- Sr2Zn4GeSi3 [P-4m2]: PBEsol V/N 18.9 A^3/atom
- Pb1 Se2 Ta1 [Cmcm, No. 63]: r2SCAN V/N 24.5 A^3/atom; vs experimental value: Pb1 Se2 Ta1 (P-6m2): volume = 23.96 Å³/atom (diffraction)
- Au1 Bi1 O1 Se1 [Cmme, No. 67]: SevenNet-l3i5 (machine-learned potential) V/N 19.9 A^3/atom
- Zr4SnC2Sb [Amm2]: MACE-MPA-0 (machine-learned potential) V/N 17.9 A^3/atom